Li₂BaSnS₄ in I4̄2m, #121
functional: HSE06 hybrid DFT
calculated band gap: 3.58 eV
experimental value: band gap 3.07 eV (powder)

Nb₂NiS₆ in C2/m, #12
functional: r2SCAN+rVV10
calculated band gap: 0.00 eV

Rb2Mo2O7 in Ama2
functional: r2SCAN meta-GGA
calculated band gap: 3.77 eV

InVBr4 in C2/m
functional: HSE06 hybrid DFT
calculated band gap: 0.33 eV

C₁₀H₁₀N₂O₈ in P1̄, #2
functional: HSE06 hybrid DFT
calculated band gap: 3.50 eV

C₁₀H₁₁N₃O₄ in P1̄, #2
functional: HSE06 hybrid DFT
calculated band gap: 3.91 eV

CaZn(SO₄)₂ in P3̄, #147
functional: HSE06 hybrid DFT
calculated band gap: 7.27 eV

CaAg₂Ge in Cmc2₁, #36
functional: HSE06 hybrid DFT
calculated band gap: 0.00 eV

W₁₃Mn₃ in Amm2, #38
functional: r2SCAN meta-GGA
calculated band gap: 0.00 eV

RbPu2Cl5 in I4/mcm
functional: HSE06 hybrid DFT
calculated band gap: 1.05 eV

LaBN in Cmcm, #63
functional: HSE06 hybrid DFT
calculated band gap: 0.00 eV

Rb3Na(TeO3)2 in P-3m1
functional: HSE06 hybrid DFT
calculated band gap: 4.53 eV

ZrFe₄Al in F4̄3m, #216
functional: r2SCAN meta-GGA
calculated band gap: 0.00 eV

KSbTeSe in P3m1, #156
functional: HSE06 hybrid DFT
calculated band gap: 1.23 eV

Fr₃KCl₄ in Cmmm, #65
functional: HSE06 hybrid DFT
calculated band gap: 5.46 eV

Na₄NpTa₃N₈ in R3̄m, #166
functional: HSE06 hybrid DFT
calculated band gap: 1.56 eV